{"formula": "Ta₂NbCo₉", "sg": "P-3m1", "case": "+1.5% uniaxial strain along [11-20]", "xc": "r2SCAN", "density of states within about 0.4 eV of the Fermi energy [states/eV per atom]": 0.849, "strain energy per atom [meV per atom]": 3.012, "uniaxial stress (+ tensile, − compressive) [GPa]": 5.566}
{"formula": "ordered AlAs₀.₅Sb₀.₅", "sg": "R3m", "xc": "PBE+D3", "lowest Γ-point phonon frequency excluding acoustic modes (imaginary reported as negative) [1/cm]": 60.68}
{"formula": "Ga2NSb", "sg": "P3m1", "xc": "LDA", "density of states within about 0.4 eV of the Fermi energy [states/eV per atom]": 0.322}
{"formula": "Ga5As2Sb3", "sg": "R3m", "case": "+2% biaxial strain in the (0001) plane, other dimensions held", "xc": "PBEsol", "avg. NN distance r_NN [angstrom]": 2.567, "minimum first-shell distance around Sb [angstrom]": 2.639, "longest Sb–neighbour distance in the first coordination sphere [angstrom]": 2.675}
{"formula": "TaVS₅", "sg": "P2/m", "xc": "PBEsol", "average volume per atom [Å³/atom]": 20.1}
{"formula": "rutile NbO2", "sg": "P42/mnm", "xc": "MACE-MPA-0 (machine-learned potential)", "average volume per atom [Å³/atom]": 12.2, "observed": "NbO2 (I41/a): volume = 11.59 Å³/atom (diffraction)"}
{"formula": "HgZn5Te6", "sg": "Pm", "xc": "PBEsol", "average volume per atom [Å³/atom]": 29.0}
{"formula": "Ba₂ZrPbO₆", "sg": "P4/mmm", "xc": "PBEsol", "density [g/cm^3]": 7.359, "avg. NN distance r_NN [angstrom]": 2.271, "cell length a [angstrom]": 4.234, "c-axis lattice parameter [angstrom]": 8.424, "average distance from the Pb site to its 6 nearest neighbors [angstrom]": 2.129}
{"formula": "ordered Ge₀.₁₂₅Si₀.₈₇₅", "sg": "P-43m", "xc": "Tersoff (force field)", "energy per atom referenced to the P1 structure [meV per atom]": -0.20}
{"formula": "Mn₆IrPt", "sg": "P-6m2", "case": "+0.5% biaxial strain in the (0001) plane", "xc": "PBE", "strain perpendicular to the (0001) plane [%]": -0.294}
{"formula": "cristobalite-like boron phosphate", "case": "+1.5% biaxial strain in the (001) plane", "xc": "r2SCAN", "remark": "without LO-TO splitting", "highest Γ-point phonon frequency [1/cm]": 1134}
{"formula": "RbLaAsCl", "sg": "R3m", "case": "+0.5% biaxial strain in the (0001) plane", "xc": "PBE+D3(BJ)", "strain energy per atom [meV per atom]": 0.312, "mean biaxial stress (tension positive) [GPa]": 0.298}
{"formula": "InAlO₃", "sg": "R32", "case": "+1.5% uniaxial strain along [0001]", "xc": "HSE06@PBE", "calculated lowest direct bandgap [eV]": 4.471}
{"formula": "Ti₂MnFe", "sg": "P4/mmm", "case": "+1.5% biaxial strain in the (001) plane", "xc": "CHGNet 0.3.0 (machine-learned potential)", "remark": "without LO-TO splitting", "highest Γ-point phonon frequency [1/cm]": 272}
{"formula": "half-Heusler ScNiSb", "sg": "F-43m", "xc": "rev-vdW-DF2", "bulk modulus [GPa]": 108}
{"formula": "rocksalt scandium arsenide", "xc": "PW91", "density of states within about 0.2 eV of the Fermi energy [states/eV per atom]": 0.132}
{"formula": "Zn₂SnGeO₆", "sg": "R3", "case": "-1.5% uniaxial strain along [0001]", "xc": "PBEsol", "electron band mass [m_e]": 0.20}
{"formula": "Ta₂GaC MAX phase", "sg": "P6₃/mmc", "xc": "rVV10", "formation enthalpy [eV/atom]": -0.47}
{"formula": "YAlN₂", "sg": "R-3m", "case": "on the lattice of YScN2", "xc": "PBEsol", "m_h* (harmonic average over directions) [m_e]": 0.412}
{"formula": "BaSrHfZrO₆", "sg": "Pmmm", "xc": "MACE-MPA-0 (machine-learned potential)", "average volume per atom [Å³/atom]": 14.8}
{"formula": "La₂Au₄AgPb", "sg": "R-3m", "xc": "PET-MAD-S 1.6 (machine-learned potential)", "average volume per atom [Å³/atom]": 23.2}
{"formula": "Cr23C6-type Hf₃Ni₂₀B₆", "xc": "PBE", "average volume per atom [Å³/atom]": 10.4}
{"formula": "HfVS₄", "case": "two-dimensional (2D) nanosheet", "xc": "HSEsol", "remark": "doubtful: this k-mesh is coarse for a metal", "E_vac − E_F [eV]": 6.27}
{"formula": "Ni₃Sn₂Bi₂", "sg": "Cm", "xc": "PBE", "remark": "without LO-TO splitting", "highest Γ-point phonon frequency [1/cm]": 209}